compound; space group; method; remark; result; measured
rhombohedral Lu3YO6; No. 146; DFT-HSE06; -; "computed least direct gap 5.96 eV; density 8.48 g/cm³; energy above competing phases 49 meV/atom"; -
(Br2)(NH3)2; R-3m; DFT-HSE06; -; computed least direct gap 3.62 eV; -
NaBaPdH3; P63/mmc; r²SCANh; -; "computed least direct gap 2.83 eV; density 4.67 g/cm³; energy above competing phases -9 meV/atom"; -
triclinic AgFeCl6; No. 2; r²SCAN+U+rVV10; -; computed least direct gap 0.67 eV; -
CsAs3O4Cl2; C2; r²SCANh; -; "computed least direct gap 4.59 eV; density 3.66 g/cm³; energy above competing phases 24 meV/atom"; -
trigonal Hg2TeS; No. 154; DFT-HSE06; -; computed least direct gap 1.37 eV; -
Tl2Be3S4; Ibam; DFT-HSE06; -; computed least direct gap 1.82 eV; -
hexagonal rubidium ferrite (RbFeO2); No. 182; r²SCAN+U; -; computed least direct gap 3.66 eV; -
Ag3SI; R3; r²SCAN+D4; -; computed least direct gap 1.42 eV; Ag3SI (α, Im-3m): optical gap = 1.47 eV (298 K, quenched, photoacoustic spectroscopy)
B2O3; P21/m; r²SCAN+rVV10; -; computed least direct gap 7.07 eV; -
CoTiO3; R-3; r²SCAN+U; -; computed least direct gap 2.91 eV; -
monoclinic K2AgAuI6; No. 12; DFT-HSE06; -; computed least direct gap 1.15 eV; -
tetragonal KFeI4; No. 88; r²SCAN+U; -; computed least direct gap 1.46 eV; -
rhombohedral CuAlP2Se6; No. 146; DFT-HSE06; -; computed least direct gap 2.43 eV; -
tetragonal Li2CuGeO4; No. 121; DFT-r2SCAN; -; computed least direct gap 0.91 eV; -
Cs2NaPdCl6; I4/mmm; DFT-HSE06; -; computed least direct gap 1.45 eV; -
CoCl2; I41/amd; DFT-HSE06; -; computed least direct gap 3.94 eV; CoCl2 (R-3m): optical gap = 3.35 eV (single crystal, charge-transfer absorption edge)
monoclinic Lu2CdSnO6; No. 6; r²SCANh; -; "computed least direct gap 2.98 eV; density 8.92 g/cm³"; -
Li5Fe3Al2O10; Pm; r²SCAN+U; -; computed least direct gap 3.65 eV; -
LiCo2O4; P2/m; r²SCANh; -; "computed least direct gap 1.65 eV; density 4.90 g/cm³"; -
wurtzite manganese monoxide; -; r²SCANh; -; "computed least direct gap 1.63 eV; density 4.53 g/cm³"; MnO (manganosite, cubic, Fm-3m): density = 5.37 g/cm³
monoclinic Li3GaAl2O6; No. 12; DFT-r2SCAN; -; computed least direct gap 6.41 eV; -
cubic NaCu3HfSe4; No. 215; DFT-HSE06; -; "computed least direct gap 2.79 eV; density 5.39 g/cm³; energy above competing phases 29 meV/atom"; -
monoclinic Tm4N2S3; No. 12; DFT-HSE06; 4f levels left out; computed least direct gap 2.40 eV; -